DFT results

crystal & space group & theory & remark & result & measured \\
\hline
Cs2Ni2C6O15 & #167 & r2SCAN+U & the magnetic order is undecided & maximum local moment m_max 1.75 μB; volume magnetization μ0M 0.00 T; energetic preference for ferromagnetism over the lowest-lying alternative ordering -0.3 meV per magnetic atom & - \\
ordered CoSe0.5S1.5 & #19 & r2SCAN & - & maximum local moment m_max 1.11 μB; volume magnetization μ0M 0.26 T; magnitude of the spin polarization at the Fermi level 100 %; energetic preference for ferromagnetism over the lowest-lying alternative ordering 28 meV per magnetic atom & - \\
EuCo2B2 & I4/mmm & r2SCAN & - & maximum local moment m_max 6.67 μB; volume magnetization μ0M 0.00 T; magnitude of the spin polarization at the Fermi level 0.00 %; energetic preference for ferromagnetism over the lowest-lying alternative ordering -5 meV per magnetic atom & - \\
MnCoNiGe & #11 & r2SCAN & - & maximum local moment m_max 3.54 μB; volume magnetization μ0M 1.32 T; magnitude of the spin polarization at the Fermi level 15 %; energetic preference for ferromagnetism over the lowest-lying alternative ordering 4 meV per magnetic atom & MnCoNiGe (alloy, Fm-3m): saturation moment per atom = 1.025 μB (5 K, magnetisation isotherm to 50 kOe) \\
Li8NbO6 & #2 & r2SCAN & - & maximum local moment m_max 0.45 μB; volume magnetization μ0M 0.00 T; energetic preference for ferromagnetism over the lowest-lying alternative ordering -4 meV per magnetic atom & - \\
Mn6Sn2B & #189 & r2SCAN & - & maximum local moment m_max 3.48 μB; volume magnetization μ0M 1.72 T; magnitude of the spin polarization at the Fermi level 57 %; energetic preference for ferromagnetism over the lowest-lying alternative ordering 13 meV per magnetic atom & - \\
VSb2 & #140 & r2SCAN & - & maximum local moment m_max 2.14 μB; volume magnetization μ0M 0.00 T; magnitude of the spin polarization at the Fermi level 0.00 %; energetic preference for ferromagnetism over the lowest-lying alternative ordering -68 meV per magnetic atom & - \\
K2CuCrF6 & Fm-3m & HSE06 & the magnetic order is undecided & maximum local moment m_max 2.44 μB; volume magnetization μ0M 0.00 T; energetic preference for ferromagnetism over the lowest-lying alternative ordering -1 meV per magnetic atom & - \\